DFT-PBEsol predicts that Pb6SiO8 in F-43m, No. 216 (on the lattice of Sn6SiO8) has a median optical excitation energy of 5.007 eV.

HSE06+D3 gives TeS2 in R-3m, No. 166 (-2% biaxial strain in the (0001) plane) a strain along the (0001) plane normal of 1.151 %.

DFT-r2SCAN predicts that La2SnPbO2 in P4mm, No. 99 has a V/N of 24 Å3/atom.

BLYP predicts that InAlP2 in P-4m2, No. 115 (at 2 GPa) has a lowest optical phonon frequency at Γ (imaginary shown as negative) of 60.89 1/cm.

TPSS predicts that B3N2P in R32 has a directionally averaged hole effective mass (harmonic mean) of 0.879 m0.

r2SCAN+D3(BJ) predicts that SrCaHf2N4 in P4mm (+0.8% biaxial strain in the (001) plane) (remark: without LO-TO splitting) has a highest Γ-point phonon frequency of 768 1/cm.

DFT-PBEsol gives CaLaNi2Si4 in Amm2, No. 38 (+3% biaxial strain in the (100) plane) a DOS within ~0.2 eV of EF of 0.437 states/eV per atom, a strain energy per atom of 17.69 meV/atom and an average in-plane stress (tensile positive) of 5.309 GPa.

DFT-HSE06 predicts that NaLaSn2O6 in R3, No. 146 has a V/N of 13 Å3/atom.

DFT-PBEsol predicts that BaYO2Cl in P4mm, No. 99 has a lowest optical phonon frequency at Γ (imaginary shown as negative) of 107.9 1/cm, a ⟨ε∞⟩ of 3.479, a mean phonon thermal conductivity κph at a temperature of 300 K of 8.039 W m⁻¹ K⁻¹, a 300 K lattice thermal conductivity (LTC) transverse to the c axis of 10.48 W m⁻¹ K⁻¹, a c-axis lattice thermal conductivity at 300 K of 3.151 W m⁻¹ K⁻¹ and an average lattice thermal conductivity of the isotopically pure crystal at 300 K of 8.076 W m⁻¹ K⁻¹.

DFT-PBEsol gives MgRh2Si in P4/mmm a Debye temperature from elastic constants of 418.6 K.

PET-OMat-S (machine-learned potential) gives K2HgSe2 in I4/mmm, No. 139 (remark: without LO-TO splitting) a highest Γ-point phonon frequency of 248 1/cm.

r2SCAN+D3(BJ) predicts that Rb2HfClBr5 in I4mm, No. 107 has a ⟨ε∞⟩ of 3.195, a mean long-wavelength refractive index of 1.787 and a signed birefringence (nε − nω) of -0.025.

PET-OMat-S (machine-learned potential) predicts that Mn2AlB2 MAB phase in Cmmm (+2% uniaxial strain along [100], other dimensions held) (remark: without LO-TO splitting) has a highest Γ-point phonon frequency of 859 1/cm.

DFT-HSE06 predicts that ZrAgZnIn in P4mm, No. 99 has a calculated energy band gap of 0.0 eV.

r2SCANh gives Na2Ca2PAs in P4mm, No. 99 a calculated energy band gap of 2.1 eV.

r2SCAN+rVV10 predicts that Ca4Co4BCSi2 in C2/m has an enthalpy of formation of -0.3 eV/atom.

DFT-PBEsol gives PbGe2STe2 in Cm, No. 8 a highest Gamma-point phonon wavenumber of the calculated cell of 202.3 1/cm.

PET-OMat-S (machine-learned potential) predicts that HfTi5C6 in P-3m1 has a VRH shear modulus G of 161.2 GPa, an E_Hill of 395.1 GPa, an elastic modulus C11 of 453.3 GPa, an elastic modulus C12 of 134.5 GPa, an elastic modulus C13 of 135.7 GPa and an elastic modulus C33 of 439.0 GPa.

DFT-r2SCAN gives Cu2ZnSnO4 in C2/m (remark: without LO-TO splitting) a highest Γ-point phonon frequency of 688 1/cm.

DFT-HSE06 predicts that In5GaN6 in P3m1 has a calculated direct band gap of 0.875 eV.

DFT-PBEsol predicts that SrAg2Al in R3m has a Debye temperature from elastic constants of 184.9 K.

DFT-PBEsol gives CdZn3S4 in P3m1, No. 156 a calculated direct band gap of 1.514 eV. Experiment gives Cd0.25Zn0.75S (alloy, P63mc) a band gap of 3.2 eV (film, optical absorption).

MACE-MPA-0 (machine-learned potential) predicts that LiBaSH in P4/nmm, No. 129 (remark: without LO-TO splitting) has a highest Γ-point phonon frequency of 717 1/cm.

DFT-r2SCAN predicts that GeCu2O4 in Fddd, No. 70 (remark: without LO-TO splitting) has a highest Γ-point phonon frequency of 779 1/cm.

DFT-r2SCAN predicts that BaAuO2 in C2/m, No. 12 has a length of lattice vector a of 7.320 Å, a b of 4.228 Å, a c lattice constant of 6.491 Å, a crystallographic density Dx of 6.535 g/cm³, a nearest-neighbor distance averaged over all atoms of 2.102 Å and an average distance from Ba to its 6 nearest neighbors of 2.676 Å.

MACE-MPA-0 (machine-learned potential) gives MgLaNi2P2 in P-3m1, No. 164 (-1.5% biaxial strain in the (11-20) plane, other dimensions held) a lowest optical phonon frequency at Γ (imaginary shown as negative) of 98.28 1/cm.

DFT-HSE06 gives Sr6AsP3 in Cm, No. 8 (remark: doubtful: it includes the strain energy of another functional's geometry) a ΔE_mix vs. P-3m1 Sr3P2 and P-3m1 Sr3As2 of 1.975 meV/atom.

r2SCAN+D3(BJ) gives Cs4Sn4Br5Cl7 in Pm, No. 6 (remark: doubtful: it includes the strain energy of another functional's geometry) a ΔE_mix vs. Pnma CsSnBr3 and Pnma CsSnCl3 of 5.444 meV/atom.

mBEEF predicts that CsKH2 in R3m, No. 160 has an electron effective mass m* of 0.52 m0.

PBEsol+D3(BJ) gives Hg4S2SeTe in P-4m2, No. 115 (remark: doubtful: it includes the strain energy of another functional's geometry) an enthalpy of formation of -0.2 eV/atom.

r2SCAN+D3(BJ) gives rhombohedral InSe (+1.2% biaxial strain in the (0001) plane) a strain energy per atom of 2.151 meV/atom and an average in-plane stress (tensile positive) of 0.979 GPa.

SCAN+rVV10 predicts that HfFe4Au in F-43m, No. 216 has a calculated energy band gap of 0.0 eV.